Simulation summary

We ran HISS on Zn₅Cd₃Te₈ (space group R3m) and found that its calculated maximum bandgap in the neighbourhood of the Fermi energy is 1.996 eV and its calculated E_LUMO − E_HOMO is 1.996 eV.

In the lab, undoped ZrSiO4 (body-centred tetragonal, I41/amd) shows a band gap of 6.5 eV (approximate experimental value). When Fe(Si) in reidite (zirconium orthosilicate) (1/8 substitution) is calculated with DD-RSH-CAM (remark: doubtful), the calculated maximum bandgap in the neighbourhood of the Fermi energy is 3.942 eV.

When neutral Krᵢ in thallium tin trichloride (space group P1̄) (periodic cell with 30 atoms) is calculated with GW (G₀W₀@r2SCAN), the calculated maximum bandgap in the neighbourhood of the Fermi energy is 3.677 eV and the calculated E_LUMO − E_HOMO is 3.677 eV.

Measurements on Sr2FeTaO6 (alloy, Pnma) find a band gap of 2.08 eV (nanostructure, diffuse reflectance). When a neutral H interstitial in Sr2FeTaO6 (space group Fm-3m) (30-atom cell) is calculated with hybrid DFT (HSE06) (remark: not the ground state), the calculated maximum bandgap in the neighbourhood of the Fermi energy is 0.629 eV, the calculated E_LUMO − E_HOMO is 0.629 eV, the total magnetization of the cell is 14 μ_B and the largest on-site spin moment is 4.238 μ_B.

When Ni(Ag) (site 2 of 2) in Ag₂Ba₂Se₃ (space group P1̄) (1/8 substitution) is calculated with r2SCAN+rVV10, the calculated maximum bandgap in the neighbourhood of the Fermi energy is 0.738 eV and the calculated E_LUMO − E_HOMO is 0.738 eV.

When Ga(Cd) (next to 4 Te) in ZnCd₄SeTe₄ (space group I4̄m2) (1/20 substitution) is calculated with hybrid DFT (HSE06), the calculated maximum bandgap in the neighbourhood of the Fermi energy is 1.278 eV and the calculated E_LUMO − E_HOMO is 0.000 eV.

When Al(Cd) (next to 3 S and 1 Se) in Cd₆S₄SeTe (space group R3) (1/12 substitution) is calculated with hybrid DFT (HSE06), the calculated maximum bandgap in the neighbourhood of the Fermi energy is 1.312 eV and the calculated E_LUMO − E_HOMO is 0.000 eV.

When VHfO₄ (space group C2/m) is calculated with HSE12 (remark: doubtful), the calculated maximum bandgap in the neighbourhood of the Fermi energy is 3.869 eV.

As measured, undoped PbTe (rock salt, Fm-3m) has a band gap of 0.19 eV (4 K, earlier experiment). We ran DD-r2SCANH on Hf substituting for Pb in rock-salt PbTe (space group Fm-3m) (1 in 16) (remark: doubtful: a hybrid seldom loses a moment, so this one has probably kept a false state from its start) and found that its calculated maximum bandgap in the neighbourhood of the Fermi energy is 1.374 eV, its total magnetization of the cell is 0.000 μ_B and its largest on-site spin moment is 0.000 μ_B.

When C substituting for N (6-fold site) in Ba2VN3 (space group Cmcm) (1 in 18) is calculated with hybrid DFT (HSE06), the calculated maximum bandgap in the neighbourhood of the Fermi energy is 1.385 eV, the calculated E_LUMO − E_HOMO is 1.385 eV, the total magnetization of the cell is 1 μ_B and the largest on-site spin moment is 0.387 μ_B.

When Ta substituting for V in Ag3VTe4 (space group Pmn21) (1 in 4) is calculated with DFT (r2SCAN), the calculated maximum bandgap in the neighbourhood of the Fermi energy is 0.291 eV and the calculated E_LUMO − E_HOMO is 0.291 eV.

We ran CAM-B3LYP on neutral V(Sb) in AgKCsSb (space group P2₁/m) (periodic cell with 32 atoms) (remark: doubtful) and found that its calculated maximum bandgap in the neighbourhood of the Fermi energy is 2.142 eV, its calculated E_LUMO − E_HOMO is 2.142 eV and its total magnetization of the cell is 1 μ_B.

When a free-standing 2D crystal of TeSe₂ is calculated with hybrid DFT (HSE06), the calculated maximum bandgap in the neighbourhood of the Fermi energy is 0.932 eV and the calculated E_LUMO − E_HOMO is 0.932 eV.

In experiments on undoped YNbO4 (monoclinic fergusonite, C2/c), the band gap is 4.55 eV (powder, UV-vis diffuse reflectance). When Ag(Nb) in fergusonite yttrium niobate (space group C2/c) (1/4 substitution) is calculated with hybrid DFT (HSE06), the calculated maximum bandgap in the neighbourhood of the Fermi energy is 2.576 eV and the calculated E_LUMO − E_HOMO is 2.219 eV.

When magnesium pyrosulfate (space group P1̄) is calculated with MS-B86bl, the calculated maximum bandgap in the neighbourhood of the Fermi energy is 6.656 eV and the calculated E_LUMO − E_HOMO is 6.656 eV.

When In₆Se₅S (space group P3m1) is calculated with MS1, the calculated maximum bandgap in the neighbourhood of the Fermi energy is 0.795 eV and the calculated E_LUMO − E_HOMO is 0.795 eV.